Al4Se3SH4 [P1] by rVV10 → volume 20.8 Å³ per atom
C2 Hf1 Ti1 [R-3m] by r2SCAN → volume 11.3 Å³ per atom
Pb1 Se5 Sn4 [R-3m] by vdW-DF2 → volume 31.5 Å³ per atom
CsPbCO3F [P-6m2] by vdW-DF2 → volume 19.4 Å³ per atom; vs lab value: volume 18.35 Å³/atom (293 K, diffraction)